Task: estimate the DFT-HSE06 result for orthorhombic O₄SnW (Pnna) (+1.5% equibiaxial strain in (100)).
Answer: V/N 14.2 A^3/atom
Experiment gives unstrained O4SnW (Pnna) a volume of 13.65 Å³/atom (diffraction).

Task: estimate the DFT-PBEsol result for AgAlGeSe3S (P1).
Answer: V/N 23.6 A^3/atom

Q: What does rigid-ion Morse (force field) give for cubic BaGe₂O₆Sr (Fm-3m)?
A: The V/N is 11.6 A^3/atom.

Task: estimate the DFT-PBEsol result for trigonal SSeTe₂Zn₄ (P3m1).
Answer: V/N 24.3 A^3/atom